DFT results

formula & space group & theory & volume per atom [Å³/atom] & observed \\
\hline
Ag2Ni5 & #12 & PET-OMat-S (machine-learned potential) & 13 & - \\
AlTaO4 & P2/c & DFT (r2SCAN) & 10 & AlTaO4 (C2/m): volume 11.73 Å³/atom (diffraction) \\